HSE06 hybrid DFT predicts that CsI2 (C2/m, #12) (sheared by +6.75% between the [010] and [100] axes) has a calculated smallest direct gap of 2.637 eV, an energy relative to the unstrained cell of 2.042 meV/atom and a shear stress of 0.164 GPa.

MACE-MPA-0+D3(BJ) (machine-learned potential) predicts that AgScS2 (P-4m2, #115) (remark: without LO-TO splitting) has a highest zone-center phonon of 328 cm-1.

GGA-PBEsol gives ZrNiCuZn (F-43m, #216) (lattice fixed to that of TiNiCuZn) a density of states within about 0.2 eV of the Fermi level of 0.747 states/eV per atom, a mean Fermi velocity of 3.396 10⁵ m/s, a largest spin moment on one atom of 0.000 μB, a Drude plasma energy (mean over directions) of 4.399 eV and a resistivity times mean free path, ρλ (mean over directions) of 9.674 10⁻¹⁶ Ω m².

GGA-PBEsol gives beta-cristobalite SiO2 (I-42d, #122) a lowest optical phonon at the zone centre (negative if imaginary) of 123.6 cm⁻¹, a mean lattice thermal conductivity at 300 K of 10.16 W/(m K), a lattice thermal conductivity across the c axis at 300 K of 10.52 W/(m K), a lattice thermal conductivity along the c axis at 300 K of 9.428 W/(m K) and a mean lattice thermal conductivity at 300 K with a single isotope of each element of 10.17 W/(m K). When SiO2 (P3121) is measured, the thermal conductivity is 6.4 W/(m K) (in the basal plane, 295 K, beam-offset square-pulsed source thermoreflectance). When SiO2 (amorphous, fused quartz) is measured, the thermal conductivity is 1.38 W/(m K) (300 K). When SiO2 (quartz, P3121) is measured, the thermal conductivity is 12.6 W/(m K) (single crystal, along c, 298 K).

GGA-PBEsol predicts that CaInICl2 (Cmc21, #36) has a mean electronic relative permittivity of 4.404 and a long-wavelength refractive index (mean over directions) of 2.099.

HISS predicts that Ba2GeSe4 (Ama2, #40) (under biaxial strain of -1.6% in the (001) plane) has a calculated band gap of 3.03 eV.

r2SCAN meta-GGA predicts that MgSiF6 (R-3, #148) (remark: doubtful) has a hole mass (harmonic mean over directions) of 9.017 m_e.

GGA-PBEsol predicts that Ti2Ru3AgAl2 (I-4m2, #119) has a density of states within about 0.2 eV of the Fermi level of 0.409 states/eV per atom, a shear modulus (Hill average) of 85.96 GPa, a Young's modulus (Hill average) of 225.9 GPa, an elastic constant C11 of 329.9 GPa, an elastic constant C12 of 123.6 GPa and an elastic constant C13 of 161.4 GPa.

HSE06+D3 gives AlAsGeSe (P3m1) (remark: without LO-TO splitting) a highest zone-center phonon of 423 cm-1.

AM05 predicts that Sc2Co2MnFeGe4 (C222) (remark: not the ground state; doubtful: the result may owe much to the strain of another method's geometry) has a magnetic moment of 0.51 μB/atom.

B3LYP predicts that BiSb3O8 (C2) (+2% biaxial strain in the (001) plane) has a calculated band gap of 4.03 eV.

HSE06+D3(BJ) gives ordered Si0.5Ge0.5SSe (Imma, #74) a volume of 24.0 Å³/atom.